Simulation summary

r2SCAN predicts that the neutral point defect Hg_Zn in CdHg2ZnTe4 (R3m) (supercell size: 32 atoms, reference: pure elements) has an energy of formation of 0.6 eV.
r2SCAN predicts that the neutral point defect Cu_i in Zn3Se2Te (P3m1) (24-atom supercell) (remark: doubtful) has a total spin magnetic moment of the cell of 0.101 μ_B and a maximum local spin moment of 0.013 μ_B.
HSE06 gives the (100) surface of Sr2Ga3 (Fdd2) (15.6 Å film) a D(E) averaged from about 0.2 eV below to about 0.2 eV above EF of 0.432 states/eV per atom.
r2SCAN gives Hf substituting for Al in ScAlO3 perovskite (Pnma) (1 in 8) a total spin magnetic moment of the cell of 1 μ_B.
OFR2 gives Ga substituting for Pt in Sc4PtAu2Zn (R-3m) (1 in 4) a D(E) averaged from about 0.4 eV below to about 0.4 eV above EF of 0.704 states/eV per atom.
r2SCAN predicts that the neutral point defect O_i in MgH4O2Br2 (C2/m) (27-atom supercell) has a calculated maximum bandgap in the neighbourhood of the Fermi energy of 3.474 eV and a calculated ε(lowest unoccupied) − ε(highest occupied) of 3.474 eV.
HSE06 gives the (1 0 0) MnNi3 surface (I4/mmm) (3.5 Å thick film) (remark: doubtful: it includes the strain energy of another functional's geometry) a specific surface energy of 1.6 J/m2.
r2SCAN gives a neutral In-on-Bi antisite in Bi2InSe4I (C2/m) (24-atom cell, from the pure elements) an energy of formation of 0.1 eV.
TASK predicts that a neutral Ga vacancy (site 2 of 3) in InGa3Al3P7 (R3m) (42-atom cell) (remark: doubtful) has a calculated maximum bandgap in the neighbourhood of the Fermi energy of 1.600 eV.
MS1 gives Mg4MnNi7 (Cmm2) (close pair) (remark: doubtful: it includes the strain energy of another functional's geometry) an E(pair) − E(isolated defects) of 0.313 eV.
r2SCAN predicts that the point defect Ta_Fe in bcc Fe (Im-3m) (on 1 of 32 sublattice sites) has a D(E) averaged from about 0.4 eV below to about 0.4 eV above EF of 0.747 states/eV per atom, a near-EF spin polarization of -57.79 %, a total spin magnetic moment of the cell of 78.56 μ_B and a maximum local spin moment of 2.709 μ_B.
PBEsol+D3(BJ) gives a neutral Al vacancy (site 5 of 5) in Ga2Al5P4As3 (P1) (28-atom cell, from the pure elements) (remark: doubtful: it includes the strain energy of another functional's geometry) an energy of formation of 5.0 eV.
r2SCAN+D3(BJ) predicts that Y2SnS (I41/amd) has an enthalpy of formation of -1.6 eV/atom.
r2SCAN gives the (10-11) surface of Co5Ge3 (P63/mcm) (5.6 Å film) a net magnetic moment μ of 1.0 Bohr magnetons per atom.
r2SCAN predicts that the (0 1 0) Y6RhZn5 surface (Cmmm) (14.8 Å thick film) has a calculated E_gap of 0.0 eV.
TASK predicts that CaBiO2I (I4mm) has a calculated smallest valence-to-conduction band gap at the same k-point of 3.433 eV.
PBEsol predicts that the (0 0 1) Hf2TiN2 surface (C2/m) (16.9 Å thick film) has a work function Φ of 3.2 eV.
MACE-MPA-0 (machine-learned potential) predicts that a neutral S interstitial in CoNi5S8 (I-4m2) (28-atom cell, from the pure elements) has an energy of formation of 2.2 eV.
r2SCAN predicts that SrCu2AsSb (P4/nmm) has an a of 4.457 angstrom, a cell parameter along the c axis of 10.34 angstrom, a calculated density of 6.651 g/cm^3, a nearest-neighbor distance averaged over all atoms of 2.717 angstrom and a closest atom–atom distance of 2.500 angstrom.
vdW-DF-cx gives a 2D sheet of InGa2Te3 (C2/m) (1-layer) (remark: doubtful: it includes the strain energy of another functional's geometry) an enthalpy of formation of -0.2 eV/atom.
PET-OMat-S (machine-learned potential) gives IrRh2Ni2Al5 (P4/mmm) a lowest zone-center optical phonon frequency (negative if imaginary) of 68.76 1/cm.
PET-MAD-S 1.6 (machine-learned potential) predicts that Au4Li2Pd (Immm) has an enthalpy of formation of -0.4 eV/atom.
HSEsol gives Ba3Sc2Cu2O5S2 (I4/mmm) a calculated maximum bandgap in the neighbourhood of the Fermi energy of 2.901 eV and a calculated ε(lowest unoccupied) − ε(highest occupied) of 2.901 eV. Measurements on it find a band gap of 3.27 eV (powder, diffuse reflectance).
PBEsol predicts that a film, in (110) orientation, of MgTi2Mo (thickness ≈ 9 Å, indices referred to the ordered cell, Ca substituted for the outermost Mg) has a D(E) averaged from about 0.2 eV below to about 0.2 eV above EF of 1.269 states/eV per atom.